[RPBE] Br1 Rb1 (Fm3̄m), lattice parameters set to RbI values: ε∞ (isotropic average) = 2.108, zero-frequency electronic refractive index (directional average) = 1.452, birefringence (ne − no) = 0.000; vs measured: unstrained Br1 Rb1 (NaCl structure, Fm-3m): electronic permittivity = 2.33 (square of refractive index); unstrained Br1 Rb1 (rock-salt, Fm-3m): refractive index = 1.5483 (at 656 nm)
[PBE] Ag1 Al2 Co1 (P4/mmm), external pressure of 6 GPa: volume = 13.5 Å³/atom
[PBEsol] PdSe (Fm-3m): electronic DOS in a window of about ±0.2 eV centered on the Fermi energy = 0.570 states/eV per atom, mean Fermi speed = 9.497 10⁵ m/s, ΔE relative to P42/m = 95.83 meV/atom
[PBE] Ca1 O6 Sn2 Sr1 (P4/mmm): calculated density = 5.600 g/cc, average nearest-neighbor distance = 2.208 angstrom, unit-cell edge length a = 4.089 angstrom, lattice parameter c = 8.177 angstrom, average distance from the Sn site to its 6 nearest neighbors = 2.045 angstrom
[HSE06@PBE] Ca6 Hf1 O8 (Fm3̄m): calculated direct band gap = 6.127 eV
[MACE-MPA-0+D3(BJ) (machine-learned potential)] Cd2 Se3 Zn1 (I4̄m2): volume = 26.7 Å³/atom
[rSCAN] Cu (I4/mmm): calculated electronic band gap = 0.00 eV; vs measured: Cu (Fm-3m): band gap = 0 eV (a metal, no gap)
[PBE+D4] Cd2 Cl6 Zn1 (P3̄m1): electron effective mass = 0.37 m_0
[PBEsol] HfSn3Se8, sheet, +1% biaxial strain in its plane: ionization potential (IP) = 5.93 eV
[GFN1-xTB (tight binding)] Ge1 N8 Si4 Zr1 (I4̄): modulus of rigidity (Hill average) = 51.56 GPa, E_VRH = 141.1 GPa, stiffness matrix element C11 = 231.4 GPa, stiffness matrix element C12 = 174.2 GPa, stiffness matrix element C13 = 151.8 GPa
[CHGNet 0.3.0 (machine-learned potential)] rock-salt LiCl (remark: without LO-TO splitting): top zone-centre optical mode = 162 cm^-1; vs measured: LiCl (Fm-3m): highest zone-centre phonon = 201 cm⁻¹ (film, far-infrared transmission)
[r2SCAN] spinel GeFe₂O₄, external pressure of 12 GPa: electronic DOS in a window of about ±0.4 eV centered on the Fermi energy = 0.381 states/eV per atom, spin polarization P close to the Fermi level = -99.61 %, largest local magnetic moment (spin contribution) = 3.441 Bohr magnetons; vs measured: GeFe2O4 (Fd-3m) at ambient pressure: ordered moment = 4.05 μB (for Fe, 1.8 K, neutron powder diffraction)